We ran HSE06 on RhIr2La4 (No. 12) (remark: doubtful: it includes the strain energy of another functional's geometry) and found that its formation energy per atom is -0.79 eV atom⁻¹.
We ran HSE06 on the GaInSc4N2 (11-20) surface (No. 187) (film thickness 6.4 Å) and found that its mean density of states in a window of roughly ±0.2 eV centred on E_F is 0.461 states/eV per atom.
When the Cu6Pt (10-11) surface (No. 166) (film thickness 3.5 Å) is calculated with optB88-vdW (remark: doubtful), the mean density of states in a window of roughly ±0.2 eV centred on E_F is 0.265 states/eV per atom.
When Fe substituting for Mo in Ta2MoPd (P4/mmm) (1 in 8) is calculated with r²SCAN, the unit-cell edge length a is 3.240 Å, the length of lattice vector c is 6.278 Å, the mean distance between the dopant and its 8 nearest neighbours is 2.722 Å and the volume change per atom is -0.650 %.
We ran HSE06 on the Sn4GeSe5 (110) surface (No. 79) (film thickness 13.1 Å) and found that its calculated minimum direct band gap is 0.943 eV.
When substitutional molybdenum on the titanium site in AlTiLaGe2 (No. 119) (1 out of 5) is calculated with r²SCAN, the substitution energy is 1.28 eV.
We ran WC on the L10 RhV (101) surface (film thickness 4.3 Å) (remark: doubtful: the cells may differ in a second way, such as a distortion that only some of them made, so their differences needn't come from the stated change) and found that its mean density of states in a window of roughly ±0.2 eV centred on E_F is 1.748 states/eV per atom.
When AgCoRu6 (No. 123) is calculated with SOGGA, the mean density of states in a window of roughly ±0.4 eV centred on E_F is 1.315 states/eV per atom.
When Sr2SnO4 (strontium orthostannate) (No. 70) is calculated with DD-r2SCANH, the calculated energy band gap is 5.39 eV. In the lab, Sr2SnO4 (Cmce) shows an optical gap of 4.6 eV (roughly, at an unstated temperature, by optical absorption).
We ran r2SCAN-L on Al3Ag3Ti2 (No. 47) and found that its mean density of states in a window of roughly ±0.4 eV centred on E_F is 0.700 states/eV per atom.
We ran r²SCAN on BaB6 (barium hexaboride) (No. 221) and found that its unit-cell edge length a is 4.268 Å. Experiment gives it a = 4.28 Å (CaB6 type, X-ray diffraction).
When the Al4Ti2Y (100) surface (No. 139) (film thickness 3.4 Å) is calculated with BLYP, the calculated energy band gap is 0.00 eV.
We ran PBEsol on RhIrW2 (No. 139) and found that its atomic volume is 14.6 Å^3/atom.
When CuPd2Fe (No. 123) is calculated with EAM (force field) (remark: doubtful: it relaxed to a cell whose proportions differ from the given one's by over 8%), the bulk modulus B_0 is 165 GPa.
When Mg6CuGaO8 (P4/mmm) is calculated with r2SCAN+D4, the mean density of states in a window of roughly ±0.4 eV centred on E_F is 0.044 states/eV per atom.
We ran vdW-DF2 on the SnZn2Au8 (100) surface (No. 12) (film thickness 21.2 Å) (remark: doubtful: it includes the strain energy of another functional's geometry) and found that its surface energy per unit area is 0.33 J/m².